First-principles data

## tetragonal RbKZnO<sub>2</sub> (space group I4mm)
hybrid DFT (HSE06) results
a-axis lattice constant: 4.059 Å
cell parameter along the c axis: 13.45 Å
ρ: 3.327 g/cm^3
mean nearest-neighbour (NN) spacing: 2.145 Å

## orthorhombic Al<sub>4</sub>CO<sub>4</sub> (space group Cmc2<sub>1</sub>)
hybrid DFT (HSE06) results
a-axis lattice constant: 5.733 Å
unit cell dimension b: 8.552 Å
cell parameter along the c axis: 9.097 Å
ρ: 2.739 g/cm^3
mean nearest-neighbour (NN) spacing: 1.799 Å
average distance from O to its 3 nearest neighbors: 1.808 Å
measured: a = 5.76, b = 8.537, c = 9.121 Å (diffraction, on the paper's own axes)

## orthorhombic Ga<sub>4</sub>PAsSb<sub>2</sub> (space group Pmm2), +1.5% strain applied along the [010] axis
hybrid DFT (HSE06) results
a-axis lattice constant: 4.140 Å
unit cell dimension b: 8.408 Å
cell parameter along the c axis: 5.822 Å
ρ: 5.149 g/cm^3
mean nearest-neighbour (NN) spacing: 2.493 Å
distance from arsenic to the closest atom in its first coordination shell: 2.493 Å

## cubic Ta (space group Im-3m), +2.4% strain applied along the [111] axis
DFT (r2SCAN) results
a-axis lattice constant: 3.317 Å
ρ: 16.48 g/cm^3
mean nearest-neighbour (NN) spacing: 2.852 Å
distance from tantalum to the closest atom in its first coordination shell: 2.852 Å
longest center-to-vertex distance in the Ta coordination polyhedron: 2.933 Å
average transverse strain: -0.789 %
measured: unstrained Ta (Im-3m): density 16600 kg/m³ (at STP); unstrained Ta (bcc, Im-3m): a = 3.3 Å (298 K)

## trigonal CdAt<sub>2</sub> (space group P-3m1)
HSE06+D3 results
a-axis lattice constant: 4.372 Å
cell parameter along the c axis: 7.174 Å
ρ: 7.446 g/cm^3
mean nearest-neighbour (NN) spacing: 3.086 Å
average distance from Cd to its 6 nearest neighbors: 3.086 Å

## tetragonal TaNbSn (space group I4mm)
DFT (r2SCAN) results
a-axis lattice constant: 3.546 Å
cell parameter along the c axis: 9.090 Å
ρ: 11.41 g/cm^3
mean nearest-neighbour (NN) spacing: 2.898 Å

## CsZn4BiAs2 (space group P4/mmm), pressure: 1 GPa
DFT (r2SCAN) results
a-axis lattice constant: 4.235 Å
cell parameter along the c axis: 11.01 Å
ρ: 6.334 g/cm^3
mean nearest-neighbour (NN) spacing: 2.705 Å
distance from cesium to the closest atom in its first coordination shell: 3.758 Å
longest center-to-vertex distance in the Cs coordination polyhedron: 4.235 Å

## monoclinic ordered Sn<sub>0.375</sub>Si<sub>0.125</sub>Ge<sub>0.5</sub> (space group Cm), -1.5% strain applied along the [001] axis
DFT (r2SCAN) results
a-axis lattice constant: 14.17 Å
unit cell dimension b: 4.243 Å
cell parameter along the c axis: 7.237 Å
ρ: 5.230 g/cm^3
mean nearest-neighbour (NN) spacing: 2.524 Å
distance from germanium to the closest atom in its first coordination shell: 2.472 Å

## trigonal PdPt<sub>2</sub>In<sub>3</sub> (space group P-3m1)
DFT (r2SCAN) results
remark: doubtful: the k-mesh, or the interpolation on it, may be too coarse
a-axis lattice constant: 4.621 Å
cell parameter along the c axis: 5.745 Å

## rhombohedral Mg<sub>2</sub>RhAl<sub>3</sub> (space group R-3m)
DFT (r2SCAN) results
a-axis lattice constant: 5.265 Å
cell parameter along the c axis: 12.48 Å
ρ: 3.867 g/cm^3
mean nearest-neighbour (NN) spacing: 2.709 Å
average distance from Al to its 12 nearest neighbors: 2.830 Å

## monoclinic Ti<sub>2</sub>Mo<sub>2</sub>C<sub>3</sub> (space group C2/m), biaxially strained by +2.25% in the (001) plane
DFT (r2SCAN) results
a-axis lattice constant: 10.29 Å
unit cell dimension b: 3.115 Å
cell parameter along the c axis: 5.225 Å
ρ: 6.562 g/cm^3
mean nearest-neighbour (NN) spacing: 2.093 Å
distance from molybdenum to the closest atom in its first coordination shell: 2.098 Å

## rock salt SnTe (space group Fm-3m)
DFT (r2SCAN) results
a-axis lattice constant: 6.369 Å
ρ: 6.333 g/cm^3
mean nearest-neighbour (NN) spacing: 3.184 Å
average distance from Sn to its 6 nearest neighbors: 3.184 Å
measured: a = 6.328 Å, density 6.445 g/cm³ (single crystal, 300 K)

## MnCoPtNi (space group P-1)
DFT (r2SCAN) results
a-axis lattice constant: 3.657 Å
unit cell dimension b: 3.749 Å
cell parameter along the c axis: 3.759 Å
ρ: 11.85 g/cm^3
mean nearest-neighbour (NN) spacing: 2.617 Å
average distance from Mn to its 12 nearest neighbors: 2.632 Å

## tetragonal HfNb<sub>2</sub>Mo (space group P4/mmm)
DFT (r2SCAN) results
a-axis lattice constant: 3.247 Å
cell parameter along the c axis: 6.953 Å
ρ: 10.43 g/cm^3
mean nearest-neighbour (NN) spacing: 2.826 Å
distance from niobium to the closest atom in its first coordination shell: 2.769 Å
longest center-to-vertex distance in the Nb coordination polyhedron: 3.247 Å

## orthorhombic Cu<sub>2</sub>GeTe<sub>3</sub> (space group Imm2), biaxially strained by -2% in the (010) plane
DFT (r2SCAN) results
a-axis lattice constant: 4.202 Å
unit cell dimension b: 12.84 Å
cell parameter along the c axis: 5.813 Å
ρ: 6.170 g/cm^3
mean nearest-neighbour (NN) spacing: 2.542 Å
distance from copper to the closest atom in its first coordination shell: 2.525 Å
measured: Cu2GeTe3 (Imm2): a = 4.212 Å (X-ray powder diffraction, on the paper's own axes); unstrained Cu2GeTe3 (phase not stated): density 5.92 g/cm³

## monoclinic ordered Mo<sub>0.75</sub>W<sub>0.25</sub>O<sub>3</sub> (space group Cm), biaxially strained by +1.2% in the (001) plane
DFT (r2SCAN) results
a-axis lattice constant: 10.84 Å
unit cell dimension b: 10.82 Å
cell parameter along the c axis: 3.870 Å
ρ: 4.856 g/cm^3
mean nearest-neighbour (NN) spacing: 1.758 Å
distance from molybdenum to the closest atom in its first coordination shell: 1.738 Å

## 1T-VS<sub>2</sub>, +2.4% strain applied along the [11-20] axis
r²SCAN+D3(BJ) results
a-axis lattice constant: 3.254 Å
cell parameter along the c axis: 5.665 Å
ρ: 3.627 g/cm^3
mean nearest-neighbour (NN) spacing: 2.343 Å
distance from vanadium to the closest atom in its first coordination shell: 2.343 Å
longest center-to-vertex distance in the V coordination polyhedron: 2.368 Å
measured: unstrained VS2 (P-3m1): a = 3.22 Å

## hexagonal SrAg<sub>5</sub> (space group P6/mmm), biaxially strained by +3% in the (11-20) plane
DFT (r2SCAN) results
a-axis lattice constant: 5.778 Å
cell parameter along the c axis: 4.766 Å
ρ: 7.787 g/cm^3
mean nearest-neighbour (NN) spacing: 2.903 Å
distance from silver to the closest atom in its first coordination shell: 2.764 Å
longest center-to-vertex distance in the Ag coordination polyhedron: 2.945 Å
measured: unstrained SrAg5 (P6/mmm): a = 5.644, c = 4.631 Å (diffraction); unstrained SrAg5 (hexagonal, P6/mmm): density 8.16 g/cm³

## orthorhombic Ru<sub>2</sub>Cu<sub>2</sub>Zn<sub>3</sub>Cd (space group Fmmm), biaxially strained by +1% in the (001) plane
DFT (r2SCAN) results
a-axis lattice constant: 6.846 Å
unit cell dimension b: 7.982 Å
cell parameter along the c axis: 8.120 Å
ρ: 9.548 g/cm^3
mean nearest-neighbour (NN) spacing: 2.629 Å
distance from zinc to the closest atom in its first coordination shell: 2.629 Å

## monoclinic SiSSe (space group C2/m), under 1 GPa pressure
HSE06+D3 results
a-axis lattice constant: 11.32 Å
unit cell dimension b: 5.654 Å
cell parameter along the c axis: 5.473 Å
ρ: 3.007 g/cm^3
mean nearest-neighbour (NN) spacing: 2.172 Å
distance from silicon to the closest atom in its first coordination shell: 2.125 Å
measured: SiSSe (phase not stated) at ambient pressure: density 2.63 g/cm³ (orthorhombic, shock-synthesised)

## GaAl2Sb3 (space group P3m1), at 4 GPa
DFT (r2SCAN) results
a-axis lattice constant: 4.272 Å
cell parameter along the c axis: 10.46 Å
ρ: 4.914 g/cm^3
mean nearest-neighbour (NN) spacing: 2.611 Å
distance from aluminum to the closest atom in its first coordination shell: 2.615 Å
longest center-to-vertex distance in the Al coordination polyhedron: 2.624 Å

## orthorhombic HfZrCo<sub>2</sub>Zn (space group Imm2), +1.5% strain applied along the [010] axis
DFT (r2SCAN) results
a-axis lattice constant: 4.010 Å
unit cell dimension b: 5.256 Å
cell parameter along the c axis: 7.356 Å
ρ: 9.704 g/cm^3
mean nearest-neighbour (NN) spacing: 2.472 Å
distance from hafnium to the closest atom in its first coordination shell: 2.616 Å

## orthorhombic AlB<sub>2</sub>PAs<sub>2</sub> (space group Imm2), under 10 GPa pressure
DFT (r2SCAN) results
a-axis lattice constant: 3.425 Å
unit cell dimension b: 10.31 Å
cell parameter along the c axis: 4.984 Å
ρ: 4.329 g/cm^3
mean nearest-neighbour (NN) spacing: 2.029 Å
distance from phosphorus to the closest atom in its first coordination shell: 1.937 Å

## Cd2 Mg1 S1 Se1 Te1 (space group Cm)
hybrid DFT (HSE06) results
a-axis lattice constant: 14.37 Å
unit cell dimension b: 4.349 Å
cell parameter along the c axis: 6.137 Å
ρ: 4.669 g/cm^3
mean nearest-neighbour (NN) spacing: 2.565 Å
angle β between the conventional lattice vectors a and c: 115.2 degrees

## normal spinel MgAl<sub>2</sub>O<sub>4</sub>
DFT (r2SCAN) results
a-axis lattice constant: 8.078 Å
ρ: 3.585 g/cm^3
mean nearest-neighbour (NN) spacing: 1.919 Å
average distance from Al to its 6 nearest neighbors: 1.916 Å
measured: a = 8.08 Å (spinel, 299 K, X-ray diffraction), density 3.55 g/cm³ (spinel)

## tetragonal K<sub>2</sub>TlTaSe<sub>4</sub> (space group I-42m)
DFT (r2SCAN) results
a-axis lattice constant: 8.038 Å
cell parameter along the c axis: 7.971 Å
ρ: 5.026 g/cm^3
mean nearest-neighbour (NN) spacing: 2.732 Å
distance from selenium to the closest atom in its first coordination shell: 2.407 Å
longest center-to-vertex distance in the Se coordination polyhedron: 2.407 Å

## rhombohedral MgCdHg<sub>3</sub>S<sub>5</sub> (space group R3m)
DFT (r2SCAN) results
a-axis lattice constant: 4.153 Å
cell parameter along the c axis: 50.63 Å
ρ: 5.920 g/cm^3
mean nearest-neighbour (NN) spacing: 2.525 Å
distance from magnesium to the closest atom in its first coordination shell: 2.451 Å
longest center-to-vertex distance in the Mg coordination polyhedron: 2.490 Å

## monoclinic Sc<sub>2</sub>Hf<sub>2</sub>O<sub>7</sub> (space group C2/m)
hybrid DFT (HSE06) results
a-axis lattice constant: 6.617 Å
unit cell dimension b: 9.004 Å
cell parameter along the c axis: 5.442 Å
ρ: 5.822 g/cm^3
mean nearest-neighbour (NN) spacing: 1.970 Å
angle β between the conventional lattice vectors a and c: 100.5 degrees

## rhombohedral InSbGeTe<sub>4</sub> (space group R3m)
r²SCAN+rVV10 results
a-axis lattice constant: 4.252 Å
cell parameter along the c axis: 40.67 Å
ρ: 6.411 g/cm^3
mean nearest-neighbour (NN) spacing: 2.944 Å
measured: InSbGeTe4 (trigonal): density 6.4722 g/cm³ (X-ray density from lattice parameters)

## cubic Cs<sub>2</sub>AgRhF<sub>6</sub> (space group Fm-3m)
DFT (r2SCAN) results
a-axis lattice constant: 8.844 Å
ρ: 5.671 g/cm^3
mean nearest-neighbour (NN) spacing: 2.271 Å

## triclinic ordered GaSe<sub>0.75</sub>S<sub>1.25</sub> (space group P1)
DFT (r2SCAN) results
a-axis lattice constant: 6.501 Å
unit cell dimension b: 7.329 Å
cell parameter along the c axis: 7.498 Å
ρ: 3.879 g/cm^3
mean nearest-neighbour (NN) spacing: 2.269 Å
distance from gallium to the closest atom in its first coordination shell: 2.191 Å

## monoclinic Mg<sub>2</sub>HfO<sub>4</sub> (space group C2/m), biaxially strained by -2.25% in the (100) plane
DFT (r2SCAN) results
a-axis lattice constant: 11.21 Å
unit cell dimension b: 3.228 Å
cell parameter along the c axis: 5.018 Å
ρ: 5.542 g/cm^3
mean nearest-neighbour (NN) spacing: 1.957 Å
distance from magnesium to the closest atom in its first coordination shell: 1.927 Å